Simulation summary

Compound	Space group	Case	observed	Method	Remark	Result
D022 Pd3Tl	-	-	-	r2SCAN meta-GGA	-	E_form -0.2 eV per atom
Ba3Pd8	P-4m2	interstitial H	-	r2SCAN meta-GGA	-	H binding energy (one added atom) 0.59 eV; excess volume of the cell with one added H atom over the pristine cell 7.8 Å^3; change in total magnetic moment of the cell on adding one H atom 0.00 μ_B
Pd4Tl	I4/m, tetragonal	-	-	r2SCAN meta-GGA	-	average volume per atom 16 Å³ per atom
Nb2NiSi2	Cm	-	-	r2SCAN meta-GGA	-	total magnetic moment per atom 0.0 Bohr magnetons per atom
BaRu2Ge2	I4/mmm	-	-	GGA-PBE	-	average volume per atom 21 Å³ per atom
brannerite-type magnesium metavanadate	C2/m, monoclinic	-	volume = 11.28 Å³/atom (diffraction)	r2SCAN meta-GGA	-	average volume per atom 11 Å³ per atom
Li5O2(OH)	P21/m, monoclinic	-	-	r2SCAN meta-GGA	-	density 1.90 g/cm3; signed distance to the hull of all other phases (positive above) 25 meV atom⁻¹; cohesive energy 3.93 eV per atom
CuPO4	C2/c	(011) surface	-	r2SCAN+rVV10	-	γ_surf 1.0 J m-2
Na3ErF6	R3, rhombohedral	-	-	r2SCAN meta-GGA	-	density 4.12 g/cm3; signed distance to the hull of all other phases (positive above) 48 meV atom⁻¹
zinc-doped GaAs with a dopant concentration of 10^16.4 cm⁻³, annealed at 400 °C after growth at 675 °C, an anion share of 0.38 and a hydrogen partial pressure of 10^−1 bar	-	-	-	r2SCAN	-	log10 hole carrier concentration (cm-3) 16.39; acceptor ionization energy 0.0222 eV; supersaturation Δμ -1.32 eV
VNi6Al	Fm-3m, cubic	-	-	r2SCAN meta-GGA	-	maximum local moment m_max 0.33 μ_B; magnetisation μ_0M 0.02 T; Fermi-level spin polarization magnitude 56 %; lowest energy among non-FM spin configurations, referenced to FM 2 meV per magnetic atom
La3Cu4Ge4	Immm	(114) surface	-	PET-MAD (on structures that it relaxed, not DFT)	-	H2 dissociation barrier starting from the gas-phase molecule, with energies and relaxed structures from a machine-learned interatomic potential 0.00 eV
rutile-type nickelous fluoride	-	-	-	r2SCAN meta-GGA	-	mean surface energy of the equilibrium morphology 0.83 J m-2; surface area fraction of the dominant form on the equilibrium crystal shape 46 %; degree of flatness of the equilibrium particle shape 1; elongation of the Wulff shape 1.11; ECS sphericity 0.92; energy of formation for a particle 5 nanometres in size -2.181 eV per atom
AcPd2Pb	Pmma, orthorhombic	(001)-oriented surface	-	r2SCAN+rVV10	-	γ_surf 0.6 J m-2
LuRhPd2	P4/mmm, tetragonal	-	-	r2SCAN meta-GGA	-	density 12.51 g/cm3; signed distance to the hull of all other phases (positive above) 74 meV atom⁻¹; cohesive energy 5.23 eV per atom; density of states at the Fermi level 1.02 per eV per atom
BaLa2O2F4	P4/nmm, tetragonal	-	-	r2SCAN+rVV10	-	average volume per atom 17 Å³ per atom
phosphorus-doped ZnTe containing 10 mol% CdTe, with a dopant concentration of 10^18.13 cm⁻³, after growth in 10^0 bar of hydrogen at 750 °C and anion share 0.6 followed by annealing at 400 °C	-	-	-	HSE (33% exchange) with PBEsol spin-orbit shift	-	acceptor ionization energy 0.0452 eV
ThCu2Sn2	P4/nmm, tetragonal	-	-	r2SCAN meta-GGA	-	density 9.54 g/cm3; signed distance to the hull of all other phases (positive above) 12 meV atom⁻¹; cohesive energy 4.42 eV per atom; density of states at the Fermi level 0.22 per eV per atom
10 µm zinc-blende AlGaN2 layer doped at 1×10¹⁶ cm⁻³	-	-	-	GGA-PBEsol	-	ΔE_f relative to the binaries 16.0 meV atom⁻¹
yttrium monoaluminate	Imma, orthorhombic	-	YAlO3 (P63/mmc): volume = 12.34 Å³/atom (diffraction)	r2SCAN+rVV10	-	average volume per atom 10 Å³ per atom
Ge with 25% Si, doped with 10^19.4 cm⁻³ Ga, grown at 850 °C with 10^−1.5 bar of hydrogen, annealed at 650 °C	-	-	-	r2SCAN	in holes, at the solubility limit	common logarithm of the doping limit per cubic centimetre 20.83
La2SbO2	I4/mmm, tetragonal	(103)-oriented surface	-	r2SCAN+rVV10	-	γ_surf 0.8 J m-2
boron nitride	P3112, trigonal	-	BN (phase not stated): density = 2.2 g/cm³ (vapour-deposited, anisotropic)	r2SCAN+D4	-	density 2.29 g/cm3; signed distance to the hull of all other phases (positive above) -1246 meV atom⁻¹
CsYBeSe3	Cmcm	-	-	r2SCAN meta-GGA	-	total magnetic moment per atom 0.0 Bohr magnetons per atom
AlB2-type ZrB2	P6/mmm	-	-	r2SCAN+rVV10	-	total magnetic moment per atom 0.0 Bohr magnetons per atom
Pt on GaP(110)	-	-	-	PBEsol line-up and work functions (HSE06 valence edge cancels)	-	index of interface behaviour S 0.088
Sr2Pd6Sb	C2/m	-	-	r2SCAN meta-GGA	-	average volume per atom 20 Å³ per atom
La2BeTiO6	R-3, rhombohedral	-	-	r2SCAN meta-GGA	-	E_form -3.4 eV per atom
barium dihydride	P63/mmc, hexagonal	-	-	HSE06 hybrid DFT	-	computed minimum direct energy gap 3.73 eV
KAcPb2	Fm-3m, cubic	(111)-oriented surface	-	r2SCAN+rVV10	perhaps lowered by a distortion	γ_surf 0.6 J m-2
LiSmCu2P2	P-3m1, trigonal	(01-12)-oriented surface	-	r2SCAN meta-GGA	-	E_vac − E_F 3.8 eV
AcPd2Al3	Cmcm, orthorhombic	-	-	r2SCAN meta-GGA	-	density 7.33 g/cm3; signed distance to the hull of all other phases (positive above) 5 meV atom⁻¹; cohesive energy 4.56 eV per atom; density of states at the Fermi level 0.41 per eV per atom